First-principles data

Q: What does r2SCAN meta-GGA give for tetragonal calcium titanate (+0.8% uniaxial strain along [100]) (remark: doubtful)?
A: The harmonic mean of the directional hole effective masses is 1.892 mₑ.

Q: What does GGA-PBEsol give for Ni$_{2}$PtCoSi$_{4}$ (space group Pmm2, #25) (remark: doubtful: the average over energy may be far from the value at the Fermi level itself, and can even change the other way)?
A: The density of states within about 0.2 eV of the Fermi energy is 0.223 states/eV per atom.

Q: What does vdW-DF give for PtCu3 (space group Pm-3m)?
A: The density of states within about 0.2 eV of the Fermi energy is 0.396 states/eV per atom.

Q: What does r2SCAN meta-GGA give for cadmium orthogermanate (space group Pbam, #55) (on the lattice of Cd2SnO4)?
A: The ⟨d$_{NN}$⟩ is 2.069 Å and the mean distance between the germanium site and the 6 closest atoms is 2.001 Å.

Q: What does r2SCAN meta-GGA give for magnesium pyrovanadate (space group P$\bar{1}$, #2) (remark: doubtful)?
A: The harmonic mean of the directional hole effective masses is 2.560 mₑ.

Task: estimate the r2SCAN meta-GGA result for ordered Sn$_{0.375}$Ge$_{0.3125}$Si$_{0.3125}$ (space group P3m1, #156) (-1% biaxial strain in the (0001) plane).
Answer: a-axis length 4.151 Å, unit cell dimension c 27.66 Å, theoretical density 4.892 g cm⁻³, ⟨d$_{NN}$⟩ 2.514 Å, minimum first-shell coordination distance d$_{min}$ of Si 2.371 Å and largest Si–ligand distance in the first coordination shell 2.621 Å

Task: estimate the RPA@r²SCAN result for ordered BaMo$_{0.5}$W$_{0.5}$O$_{4}$ (space group I$\bar{4}$, #82).
Answer: enthalpy of formation -2.7 eV atom⁻¹

Q: What does r²SCAN+SOC give for ordered LaAu$_{2}$ZnAl$_{0.5}$Ga$_{0.5}$ (space group C222, #21) (+1.8% shear strain between [100] and [010])?
A: The elastic strain energy is 0.745 meV atom⁻¹ and the shear stress is 0.631 GPa.

Q: What does MS1 give for AlHgY$_{2}$ (space group P4/mmm, #123)?
A: The V/N is 25 Å^3/atom.

Task: estimate the GGA-PBEsol result for ordered Sr$_{2}$Zn$_{0.5}$Cd$_{0.5}$ (space group P4/nmm, #129) (on the lattice of Ba4ZnCd).
Answer: ⟨d$_{NN}$⟩ 3.500 Å and Sr-site bond distance averaged over the first neighbor shell 3.911 Å

Q: What does MACE-MPA-0 (machine-learned potential) give for NbTaScYO$_{8}$ (space group P2, #3) (+3% uniaxial strain along [100], other dimensions held)?
A: The elastic strain energy is 8.860 meV atom⁻¹ and the σ$_{uniaxial}$ (tensile > 0) is 7.432 GPa.

As measured, MnBa2TeO6 (Fm-3m) has an ordered moment of 4.34 μB (for Mn, 2.1 K, neutron powder diffraction).
Q: What does HSE06 hybrid DFT give for MnBa$_{2}$TeO$_{6}$ (space group I4/mmm, #139) (remark: not the ground state)?
A: The highest spin magnetic moment among all atomic sites is 4.419 μ_B.